Simulation summary

Within r²SCAN+rVV10, KGaSe2 in C2/c is found to have an E_form of -1.13 eV/atom. Co13Ni3 in Amm2 was studied in r²SCAN, where its max. atomic moment equals 1.94 μ_B, its saturation magnetisation μ_0M_s equals 1.74 T, its spin polarization ratio at the Fermi energy (absolute value) equals 65 % and its FM stabilisation energy against the most favourable competing order equals 137 meV per magnetic atom. LaMgSiO4F in C2/c, No. 15 was studied in r²SCAN+rVV10, where its signed distance to the hull of all other phases (positive above) equals -12 meV/atom. pre-perovskite lead(II) titanate in I4/m, No. 87 was studied in r²SCAN, where its magnetization M equals 0.00 μ_B/atom. Within HSE06, ordered Sr0.5Ca1.5NF in R-3m, No. 166 is found to have a magnetization M of 0.00 μ_B/atom. Al2TeO6 in Pbcn, No. 60 was studied in r²SCAN, where its shear modulus G equals 144 GPa and its modulus of elasticity in tension equals 358 GPa. Mg2MnFe2H10 in P1 was studied in HSE06, where its calculated VBM–CBM gap equals 3.27 eV. titanium molybdenum nitride (TiMoN2) in Pmm2, No. 25 was studied in OFR2, where its E_form equals -1.27 eV/atom. Within r²SCAN, Ta4W5Re3C8N4 in Imm2, No. 44 is found to have a mean atomic volume of 10.4 Å³ per atom. Within r²SCAN, a (10-10) slab of platinum telluride (Pt3Te8) in R-3, No. 148 is found to have a work function of 4.63 eV. GdTiNbO6 (gadolinium titanium niobate) in Pnc2, No. 30 was studied in r²SCAN, where its max. atomic moment equals 6.87 μ_B, its saturation magnetisation μ_0M_s equals 0.00 T and its FM stabilisation energy against the most favourable competing order equals -1 meV per magnetic atom. Within r²SCAN+rVV10, the BeAl2SeS3 (100) surface in Pnma, No. 62 is found to have an E_vac − E_VBM of 6.05 eV. Within r²SCAN, zirconium copper phosphide (Zr6Cu3P8) in Pm, No. 6 is found to have a bulk modulus of 128 GPa. Cs3Pt6Sn2Ge4 in Fmmm was studied in r²SCAN, where its shear modulus G equals 18 GPa and its modulus of elasticity in tension equals 46 GPa. Ni9Be3Si4 in P4/mmm was studied in r²SCAN, where its shear modulus G equals 63 GPa and its modulus of elasticity in tension equals 171 GPa. Within r²SCAN, scandium tantalum tungsten carbide (ScTaW2C4) in Pnma, No. 62 is found to have a crystal density of 12.25 g cm⁻³, a signed distance to the hull of all other phases (positive above) of 19 meV/atom, a cohesive energy E_c of 7.78 eV/atom and a DOS at the Fermi level of 0.10 per eV per atom. HgGaBS4 in I-4 was studied in HSE06+D3, where its E_form equals -0.55 eV/atom. Within r²SCAN+rVV10, 2H-moly disulfide in P63/mmc, No. 194 is found to have a bulk modulus of 55 GPa. In experiments on MoS2 (P63/mmc), the bulk modulus is 53.4 GPa. indium tantalum oxide (In2Ta4O11) in R-3c, No. 167 was studied in HSE06, where its calculated VBM–CBM gap equals 1.68 eV. Within an estimate of Ce³⁺'s light (PBEsol ΔSCF and a learned potential's force constants), LiGdCl4 in I41/a is found to have an estimated Ce³⁺ Stokes shift of 0.13 eV and a predicted full width at half maximum of each of the two Ce³⁺ emission sub-bands at 300 K of 140 meV. Ba2Nb2O5N in Pm was studied in r²SCAN, where its calculated VBM–CBM gap equals 0.00 eV. Within a search for hops corrected in HSE06 (with a learned potential, which alone relaxed some or all structures), lithium yttrium nitride (Li3YN2) in Ia-3, No. 206 (ion: Li, by: vacancy, directions: 3) is found to have a V_Li diffusion barrier E_mig for transport in all three directions at the HSE06 level of 0.08 eV. As4O6 (arsenious oxide) in Cmcm, No. 63 was studied in HSE06, where its calculated lowest direct bandgap equals 5.28 eV. Experiment gives As4O6 (monoclinic, P21/c) a band gap of 4.0 eV. delafossite YCuO2 in R-3m, No. 166 was studied in HSE06, where its mean atomic volume equals 15.3 Å³ per atom. Within r²SCAN, a neutral O vacancy defect in ordered SrHf0.5Ti0.5O3 in P21/c, No. 14 (O-rich growth conditions) is found to have a defect formation enthalpy ΔH_f of 6.77 eV. Within r²SCAN, Mg2Ge3O8 in P4332, No. 212 is found to have a mean atomic volume of 10.8 Å³ per atom. SrNi4Sb2 in I4/mcm was studied in r²SCAN, where its E_form equals -0.36 eV/atom. Within r²SCAN+rVV10, Pb2MgZn7Sn2O8 in P1 is found to have a shear modulus G of 18 GPa and a modulus of elasticity in tension of 49 GPa. Within r²SCAN, WC-type MoN in P-6m2 is found to have a crystal density of 9.06 g cm⁻³, a cohesive energy E_c of 5.62 eV/atom and a DOS at the Fermi level of 0.528 per eV per atom. Measurements on MoN (hexagonal) find a density of 9.2 g/cm³ (298 K). molybdenum aluminum boride (Mo3Al2B12) in Cmmm, No. 65 was studied in r²SCAN, where its bulk modulus equals 211 GPa. copper tungsten oxide (Cu2WO4) in Cmc21, No. 36 was studied in HSE06, where its calculated VBM–CBM gap equals 0.81 eV. In experiments on Cu2WO4 (P1), the band gap is 1.97 eV (powder, diffuse reflectance). copper titanium sulfide (CuTi4S8) in F-43m, No. 216 was studied in r²SCAN, where its calculated VBM–CBM gap equals 0.00 eV.